With r2SCAN0, we obtain for Y8MoSi7O28 (Cm) a volume of 13.1 Å³/atom.

With r2SCAN+U+rVV10, we obtain for Li3Ni5O10 (P1) a volume of 9.1 Å³/atom.

Calculations on NdScO3 (Pnma) with DFT (r2SCAN) yield a volume of 13.0 Å³/atom. In experiments on it, the volume is 12.91 Å³/atom (diffraction).

Calculations on CaRhGa6 (P4/mmm) with DFT (r2SCAN) yield a volume of 18.5 Å³/atom.